At the GFN1-xTB (tight binding) level, trigonal Al2GaP2As in P3m1 shows a volume per atom of 21.8 Å³/atom.
According to PBE, rhombohedral PtCu3Al in R3m has a volume per atom of 13.5 Å³/atom.
When Zr (Im-3m) is measured, the volume is 23.72 Å³/atom (diffraction). According to ADP (force field), fcc zirconium has a volume per atom of 23.4 Å³/atom.
According to rVV10, BiTeI in P63mc has a volume per atom of 39.2 Å³/atom.